Simulation summary

Task: estimate the PBEsol+U result for Mn2GeS4 in I-42m.
Answer: net magnetization 0.00 μB per atom

Q: What does r2SCAN+D3(BJ) give for Ca3SiO in Imma (+2% biaxial strain in the (001) plane, other dimensions held)?
A: The strain energy per atom is 8.242 meV atom⁻¹ and the average in-plane stress (tensile positive) is 3.098 GPa.

Q: What does PET-OMAD-S+D3(BJ) (machine-learned potential) give for MgGaAlSe2STe in P1?
A: The isotropic shear modulus μ (Hill approximation) is 19.48 GPa, the Hill-averaged Young's modulus is 50.26 GPa, the largest normal-mode wavenumber at the simulation cell's Brillouin-zone center is 410.3 cm⁻¹, the alloy formation enthalpy from the P1 parent compounds MgGaAlSe3Te and MgGaAlS3Te is 1.150 meV atom⁻¹, the ν (Hill average) is 0.290 and the longitudinal wave velocity of the polycrystalline aggregate is 3.937 km s⁻¹.

Task: estimate the PET-OMat-S (machine-learned potential) result for HfPdNi2Ge2 in P4mm.
Answer: elastic stiffness constant C44 33.60 GPa, ν (Hill average) 0.384, longitudinal wave velocity of the polycrystalline aggregate 4.464 km s⁻¹, vt (polycrystal) 1.938 km s⁻¹ and Debye characteristic temperature from elastic data 264.8 K

Task: estimate the LDA result for Cd3ZnS3Te in Pm (+0.5% biaxial strain in the (010) plane).
Answer: strain energy per atom 0.376 meV atom⁻¹ and average in-plane stress (tensile positive) 0.473 GPa

Task: estimate the Stillinger-Weber (force field) result for Cd2HgSSe2 in P3m1.
Answer: B0 56 GPa

Q: What does SevenNet-l3i5 (machine-learned potential) give for RuAgBi2O6 in R3 (remark: without LO-TO splitting)?
A: The maximum zone-center phonon frequency (no LO-TO splitting) is 532 cm⁻¹.

Task: estimate the SevenNet-0 (machine-learned potential) result for ScZnAg2 in P4mm.
Answer: volume 18.3 Å^3/atom

Q: What does r2SCAN+D4 give for LiLa2CuO2S2 in P-4m2?
A: The formation energy from the elements is -2.57 eV atom⁻¹.

Q: What does r²SCAN give for NiSi2 in Fm-3m?
A: The volume is 13.0 Å^3/atom.
In the lab, NiSi2 (Fm-3m) shows a volume of 13.17 Å³/atom (diffraction).

Q: What does N12 give for FeNi2Te4 in C2/m (at 7.5 GPa)?
A: The volume is 17.6 Å^3/atom.

Task: estimate the PBEsol result for TiCoSi in P-62m.
Answer: volume 12.6 Å^3/atom

Task: estimate the r²SCAN result for MoW2Mn6Pt3 in C2/m (remark: doubtful: it includes the strain energy of another functional's geometry).
Answer: formation energy from the elements -0.05 eV atom⁻¹

Q: What does vdW-DF2 give for Zr2TiSi6 in C222?
A: The volume is 17.1 Å^3/atom.

Task: estimate the MACE-MPA-0 (machine-learned potential) result for AuNiSn in P4/nmm.
Answer: minimum optical phonon frequency ω_min at the Γ point (imaginary modes negative) 50.96 cm⁻¹

Q: What does EAM (force field) give for Ta2Pt in I4/mcm?
A: The volume is 17.8 Å^3/atom.